Within DFT-PBEsol, LaAgInGa (F-43m, No. 216) is found to have a volume of 22.3 Å³/atom. NaMg2AlSeS3 (Cm) was studied in MACE-MPA-0 (machine-learned potential), where its volume equals 24.1 Å³/atom. Within DFT-PBEsol, tetragonal lead titanium oxide (remark: doubtful: it relaxed to a cell whose proportions differ from the given one's by over 8%) is found to have a volume of 12.6 Å³/atom. Experiment gives PbTiO3 (P4mm) a volume of 12.68 Å³/atom (298 K, diffraction). barium zinc oxide (Pnma, No. 62) was studied in PET-OMAD-S (machine-learned potential), where its volume equals 16.0 Å³/atom. Measurements on BaZnO2 (P3121) find a volume of 17.00 Å³/atom (diffraction). O1-NiO2 (P-3m1) was studied in rev-vdW-DF2, where its volume equals 9.8 Å³/atom. Li<sub>2</sub>PbS<sub>2</sub>Se (Cmc2<sub>1</sub>, No. 36) was studied in DFT-HSE06, where its volume equals 24.2 Å³/atom. Within SCAN+rVV10, InSbTe<sub>2</sub>S (Cm, No. 8) is found to have a volume of 29.6 Å³/atom. Within DFT-PBEsol, SrGaN (P4/nmm) is found to have a volume of 18.2 Å³/atom. Within DFT-r2SCAN, Sn3Mg2Se2Te3 (Immm) is found to have a volume of 28.1 Å³/atom. Cs2TlVSe4 (I-42m) was studied in r2SCAN+D3(BJ), where its volume equals 34.9 Å³/atom. Within EAM (force field), Ti<sub>2</sub>PtAl<sub>3</sub> (P6<sub>3</sub>/mmc, No. 194) (remark: doubtful: it relaxed to a cell whose proportions differ from the given one's by over 8%) is found to have a volume of 16.6 Å³/atom. Fe<sub>2</sub>SnF<sub>6</sub> (C2/m, No. 12) was studied in DFT-r2SCAN, where its volume equals 14.0 Å³/atom. Sr<sub>5</sub>PbTe<sub>6</sub> (P-31m, No. 162) was studied in DFT-r2SCAN, where its volume equals 37.8 Å³/atom. Hf<sub>4</sub>CoAg (P4/mmm, No. 123) was studied in DFT-PBEsol, where its volume equals 18.5 Å³/atom. SrAuSn (Cmcm, No. 63) was studied in DFT-PBEsol, where its volume equals 26.4 Å³/atom. Measurements on SrAuSn (Pnma) find a volume of 25.91 Å³/atom (diffraction). Within r2SCAN+rVV10, Pb<sub>3</sub>Se<sub>4</sub> (C2/m, No. 12) is found to have a volume of 29.6 Å³/atom. Y<sub>2</sub>Sc<sub>2</sub>In<sub>2</sub>O (I4/mmm, No. 139) was studied in DFT-PBEsol (remark: doubtful: it relaxed to a cell whose proportions differ from the given one's by over 8%), where its volume equals 21.7 Å³/atom. Within DFT (LDA), NpFe2Ge2 (I4/mmm) is found to have a volume of 14.9 Å³/atom. Within DFT-PBEsol, Sc2Zr2Fe2SiGe3 (Cm) is found to have a volume of 16.2 Å³/atom. Au3In2Sb (Cmcm) was studied in DFT-r2SCAN, where its volume equals 22.8 Å³/atom. PbTe<sub>2</sub> (Pa-3, No. 205) was studied in r2SCAN+rVV10, where its volume equals 37.8 Å³/atom. BiSbTe<sub>3</sub> (R3m, No. 160) was studied in rev-vdW-DF2, where its volume equals 33.7 Å³/atom. Within MACE-MPA-0 (machine-learned potential), Ta2V (P4/mmm) is found to have a volume of 16.6 Å³/atom. Within DFT-HSE06, HgZnSe2 (I-42d) is found to have a volume of 26.0 Å³/atom. Within PET-OMat-S (machine-learned potential), FePd<sub>2</sub>Se<sub>2</sub> (Ibam, No. 72) is found to have a volume of 16.1 Å³/atom. Within DFT-HSE06, Cd2Al3InO8 (R-3m) is found to have a volume of 11.2 Å³/atom. Within PET-OMat-S (machine-learned potential), Co<sub>4</sub>Ni (I4/m, No. 87) is found to have a volume of 10.8 Å³/atom. Within r2SCAN+rVV10+SOC, VW<sub>2</sub> (I4/mmm, No. 139) is found to have a volume of 14.8 Å³/atom. Within DFT-PBEsol, Ru2CuAl3 (P4/mmm) is found to have a volume of 13.1 Å³/atom. Ca<sub>6</sub>SbP<sub>5</sub> (P31m, No. 157) was studied in DFT-r2SCAN, where its volume equals 25.6 Å³/atom. Ca<sub>2</sub>ZrPbO<sub>6</sub> (R3, No. 146) was studied in vdW-DF2, where its volume equals 14.8 Å³/atom. Y<sub>2</sub>SnC (P6<sub>3</sub>/mmc, No. 194) was studied in PET-OMat-S (machine-learned potential), where its volume equals 22.6 Å³/atom.